Simulation summary

monoclinic KClO$_3$ by r2SCAN -> ΔH$_f$ -0.81 eV per atom [observed: formation enthalpy -397.7 kJ/mol (298.15 K, National Bureau of Standards evaluation of thermochemical measurements)]
Rb$_3$As$_7$ (space group P1, No. 1) by r²SCAN+rVV10 -> ΔH$_f$ -0.41 eV per atom
TlFeS2 (space group I-4m2) by r2SCAN -> ΔH$_f$ -0.53 eV per atom
AlCaLiF$_6$ (space group P$\bar{3}$1c, No. 163) by PBE -> ΔH$_f$ -3.57 eV per atom
SbO$_5$As (space group C2/c, No. 15) by r2SCAN -> ΔH$_f$ -1.38 eV per atom
ErBr$_3$ (space group R$\bar{3}$, No. 148) by optB86b-vdW -> ΔH$_f$ -1.90 eV per atom [observed: formation enthalpy -836 kJ/mol]
FeNaF$_4$ (space group P$\bar{3}$, No. 147) by r2SCAN -> ΔH$_f$ -2.73 eV per atom
AlCuMn$_2$Ba$_2$P$_4$ (space group Pccm, No. 49) by r2SCAN -> ΔH$_f$ -0.97 eV per atom
Sc$_2$Be$_3$S$_6$ (space group P2/m, No. 10) by r2SCAN -> ΔH$_f$ -1.48 eV per atom
Th3PaO8 (space group I4/mmm) by r2SCAN -> ΔH$_f$ -4.09 eV per atom
VCrLiF$_6$ (space group P$\bar{3}$1c, No. 163) by r2SCAN -> ΔH$_f$ -3.13 eV per atom
SrLa2Ni3Sn3 (space group C2/m) by r2SCAN -> ΔH$_f$ -0.59 eV per atom
InAu$_2$Ca (space group Cmcm, No. 63), no spin by PBE -> ΔH$_f$ -0.60 eV per atom
Ga$_3$Ta$_5$Ti$_2$C$_4$ (space group P6$_3$/mmc, No. 194) by r2SCAN -> ΔH$_f$ -0.70 eV per atom
elpasolite AlNaK$_2$F$_6$ by r²SCAN+U -> ΔH$_f$ -3.49 eV per atom
Fe$_2$Ba$_2$O$_5$ (space group Pmna, No. 53) by r²SCAN+rVV10 -> ΔH$_f$ -2.35 eV per atom